AMSET without the carriers' screening of phonons (r²SCAN's bands fitted to HSE06's, with spin-orbit coupling) predicts that tetragonal Sr5Bi2O2 in P4/mmm has a Fröhlich scattering fraction for holes in the impurity-free crystal at 600 K of 98 %, an AMSET p-type PF_best/PF_worst at 600 K and the optimal doping for the best axis of 1.0, a (S²σ)_max for hole doping along the highest-PF axis (AMSET, T = 600 K) of 4.8 μW/(cm K²), an electrical conductivity σ computed with AMSET for 10¹⁹ cm⁻³ hole doping at 600 K of 57 S/cm and a hole mobility at p = 10¹⁹ cm⁻³ and 600 K (AMSET) of 36 cm2/V·s. DFT-r2SCAN gives tetragonal Mg2RhAg in P4/mmm a λ × mean-squared phonon energy of 70 meV² and an Allen-Dynes logarithmic average frequency ω_ln (r2SCAN, any SOC correction included) of 13.5 meV. r²SCAN+rVV10 gives monoclinic LaCO in C2/m (remark: with a line 96% as strong at 214 cm⁻¹) a frequency of the most intense Raman mode in the 120–400 cm⁻¹ range of 357 cm-1. DFT-r2SCAN predicts that Mg2CdS3 in Fdd2 has a largest squared coupling factor of the longitudinal thickness mode of 1.9 %, a maximum longitudinal piezoelectric strain coefficient of 5.9 pC/N, a piezoelectric coefficient e_33 along the direction of its maximum of 0.35 C/m2, a highest e31,f of a substrate-clamped film of 0.32 C/m2, a g_33,max of 90.3 mV m/N and a largest ratio of the squared effective piezoelectric coefficient e31,f to the absolute permittivity of 1.6 GPa. r²SCAN+rVV10 gives monoclinic YSc2Te4 in C2/m a ratio of the two largest principal plasma energies (smaller/larger) of 0.77, a solar-weighted absorptance of a planar surface of 70 %, a visible light transmittance of a film 10 nm thick of 50 %, a localized surface plasmon resonance quality factor −ε_1/ε_2 at 633 nm of 0.00, a reflectance at 633 nm of 29 % and a reflectivity difference ΔR between polarisations at λ = 633 nm of 5 points. DFT-r2SCAN predicts that rhombohedral Ti8C4N in R-3m has a cell volume per atom of 12.2 Å^3/atom. DFT-r2SCAN predicts that monoclinic Ho5S7 in C2/m has a crystallographic density D_x of 6.49 g cm⁻³, an energy relative to competing phases of 3 meV/atom and a total DOS at the Fermi energy of 0.11 per eV per atom. DFT-PBEsol gives cubic V3Al2O in P4132 a cell volume per atom of 11.8 Å^3/atom. r²SCAN+U predicts that tetragonal NiGeTeO6 in P42nm has a calculated E_g (direct) of 1.77 eV and a bandgap calculated with spin–orbit coupling (SOC) of 1.73 eV. DFT-r2SCAN gives a (10-14)-oriented trigonal Sc2MgZn3 surface in P-3m1 an E_surf of 1.34 J/m^2. r²SCAN+rVV10 gives cubic Sr4GeP4 in P-43n a magnetization M of 0.00 Bohr magnetons per atom. r²SCAN+rVV10 predicts that Pb2MoO5 in C2/m has a ΔE_f of -1.81 eV per atom. In experiments on it, the formation enthalpy is -1274 kJ/mol, or -1.651 eV/atom (298.15 K, solution calorimetry). r²SCAN, for the best-conducting or the mean polarisation gives Mo3Ni2N in P4132 (remark: above a zero of ε1 at 0.51 eV that is too damped to count) a ħω_p of the lowest plasmon (most conductive polarisation or polarisation average) of 15.26 eV. DFT-r2SCAN predicts that tetragonal Ca4MnO5 in I4/m has a calculated E_gap of 2.73 eV. DFT-r2SCAN predicts that trigonal NiHf2N2 in P-3m1 (remark: the magnetic order is undecided) has a largest atom-resolved magnetic moment of 0.26 μ_B, a net magnetization of 0.00 T, an abs((N_↑ − N_↓)/(N_↑ + N_↓)) at E_F of 0.00 % and an energetic preference for ferromagnetism over the lowest-lying alternative ordering of -3 meV per magnetic atom. r²SCAN+U predicts that monoclinic Li4Mn3V3W2O16 in Cm has a crystallographic density D_x of 5.33 g cm⁻³ and an energy relative to competing phases of 60 meV/atom. r²SCAN, for the best-conducting or the mean polarisation gives monoclinic Mn3CoB4 in Pm (remark: above a zero of ε1 at 0.53 eV that is too damped to count) a ħω_p of the lowest plasmon (most conductive polarisation or polarisation average) of 10.60 eV. the bands' velocities (r²SCAN, with PBEsol's spin-orbit correction) predicts that orthorhombic Ta6Mo5Ir in Immm has a ħω_p (r²SCAN) of 5.24 eV. DFT-HSE06 predicts that monoclinic Ge2Te3 in C2/c has a calculated E_gap of 1.51 eV. DFT-r2SCAN predicts that monoclinic Li5TaO5 in C2/m has a crystallographic density D_x of 4.61 g cm⁻³, an energy relative to competing phases of 4 meV/atom and a cohesive energy of 5.26 eV per atom. HSEsol predicts that schafarzikite-type zinc antimonite has a cell volume per atom of 15.0 Å^3/atom. As measured, it has a volume of 15.28 Å³/atom (diffraction). DFT-r2SCAN predicts that a (10-14)-oriented rhombohedral Hf3Ti2Al3 surface in R-3m has an E_surf of 2.07 J/m^2. r²SCAN+rVV10 gives tetragonal In2BiSb in I-42d an elastic shear modulus of 19 GPa and an E-modulus of 51 GPa. DFT-PBEsol gives cubic Mo3Al2C in P4132 a cell volume per atom of 13.2 Å^3/atom.